Calculated properties

1. cubic Ni3PtSi8 in Pm-3m: r2SCAN meta-GGA mean atomic volume 13.8 Å3/atom
2. Ni3Pt5Pd6Al2 in C2: r2SCAN meta-GGA mean atomic volume 14.1 Å3/atom
3. orthorhombic Cu4Pd8ScY3 in Immm: DFT (PBEsol) mean atomic volume 16.0 Å3/atom
4. InGaTe2 in P-3m1: r2SCAN+D3(BJ) mean atomic volume 33.2 Å3/atom
5. tetragonal AlPd2Y3 in P4/mmm: DFT (PBEsol) mean atomic volume 21.5 Å3/atom
6. tetragonal GaNi2Ti in P4/mmm: PET-OMat-S (machine-learned potential) mean atomic volume 13.0 Å3/atom [measured: GaNi2Ti (Fm-3m): volume = 12.71 Å³/atom (diffraction)]
7. tetragonal NiRu4Y5 in P4/mmm: r2SCAN+rVV10 mean atomic volume 19.2 Å3/atom
8. trigonal Ni2RuSi4W2 in P3m1: r2SCAN meta-GGA mean atomic volume 14.7 Å3/atom
9. η-AuSn4 in Ccce: vdW-DF mean atomic volume 28.6 Å3/atom [measured: AuSn4 (Aea2): volume = 24.84 Å³/atom (diffraction)]
10. monoclinic C2MoN4RuTa4 in Cm: PET-OMAD-S (machine-learned potential) mean atomic volume 11.4 Å3/atom
11. orthorhombic Ni2PdRh2 in Immm: HSE06 hybrid DFT (remark: doubtful: the cell isn't fully relaxed) mean atomic volume 13.5 Å3/atom
12. perovskite O3ScSm: PET-OMat-S (machine-learned potential) mean atomic volume 13.0 Å3/atom [measured: volume = 12.70 Å³/atom (diffraction)]